First-principles data

DFT-PBE run on NiBr2, ultrathin sheet, parallel-stacked bilayer, Br on top of Ni finished: net magnetic moment μ = 0.67 μB per atom
DFT-PBE run on CoPd in P-6m2, no. 187, periodic 1/1 multilayer finished: net magnetic moment μ = 1.12 μB per atom; vs measured: CoPd (phase not stated): saturation moment per atom 1.16 μB
RPBE run on MnFeCoNi2 in Pm, no. 6, periodic 1/1 multilayer finished: net magnetic moment μ = 1.75 μB per atom
DFT-PBE run on CoNiCu2 in P4mm, no. 99 finished: net magnetic moment μ = 0.53 μB per atom
DFT (LDA) run on CoCl2, ultrathin sheet, untwisted bilayer, Cl over a subsurface Cl site of the other layer finished: net magnetic moment μ = 1.00 μB per atom
rev-vdW-DF2 run on VTe2, ultrathin sheet, parallel-stacked bilayer with Te in the hollow position finished: net magnetic moment μ = 0.30 μB per atom
rSCAN run on Fe2CoPt3Rh2 in Pmm2 finished: net magnetic moment μ = 1.33 μB per atom
DFT-PBEsol run on MnPtTeSe in Pma2, no. 28, periodic 2/2 multilayer finished: net magnetic moment μ = 0.81 μB per atom
DFT (LDA) run on CoCu in P-3m1, no. 164 finished: net magnetic moment μ = 0.83 μB per atom
DFT-PBEsol run on CoFe in P-6m2, no. 187 (remark: doubtful) finished: net magnetic moment μ = 0.13 μB per atom; vs measured: CoFe (Pm-3m): saturation moment per atom 2.5 μB (0 K)
PBE+D3(BJ) run on MnBi2Te4, sheet, two layers, turned 180°, Te over Bi finished: net magnetic moment μ = 0.71 μB per atom
DFT (r2SCAN) run on NiPd in P-6m2, no. 187, periodic 1/1 multilayer (remark: doubtful) finished: net magnetic moment μ = 0.56 μB per atom
rev-vdW-DF2 run on CoO2, ultrathin sheet, 2L, θ = 180°, O atop O finished: net magnetic moment μ = 0.28 μB per atom
DFT (LDA) run on Ti2Cr2CN3 in Cmm2, no. 35, periodic 2/2 multilayer finished: net magnetic moment μ = 0.48 μB per atom
DFT-PBE run on LaCeCu2Sn2 in P-6m2, no. 187, periodic 2/2 multilayer finished: net magnetic moment μ = 0.14 μB per atom
RPBE run on FeNiSeTe in P-6m2, no. 187, periodic 4/4 multilayer finished: net magnetic moment μ = 0.57 μB per atom
r2SCAN+rVV10 run on Li4ZnFeO4 in P-3m1, no. 164, periodic 1/1 multilayer finished: net magnetic moment μ = 0.40 μB per atom
r2SCAN+rVV10 run on FeBr2, sheet, two layers, parallel, Br over Fe finished: net magnetic moment μ = 1.33 μB per atom
PBE+D3(BJ) run on VTeSe, ultrathin sheet, parallel-stacked bilayer with Se in the hollow position finished: net magnetic moment μ = 0.30 μB per atom
TPSS run on Ba2TiRuO6 in P4/mmm, no. 123 finished: net magnetic moment μ = 0.19 μB per atom
DFT-PBE run on FeCoPdNi in R3m, no. 160 finished: net magnetic moment μ = 1.35 μB per atom; vs measured: Fe0.25Co0.25Ni0.25Pd0.25 (alloy, Fm-3m): saturation moment per atom 1.458 μB (50 K, isothermal magnetization curve)
DFT (LDA) run on SnPbZrRuO6 in R3m, no. 160, periodic 1/1 multilayer finished: net magnetic moment μ = 0.20 μB per atom
LAK run on FePtNi2 in P2/m, no. 10 finished: net magnetic moment μ = 1.30 μB per atom
DFT-PBE run on Co2AgPd in P-6m2, no. 187, periodic 1/1 multilayer finished: net magnetic moment μ = 0.97 μB per atom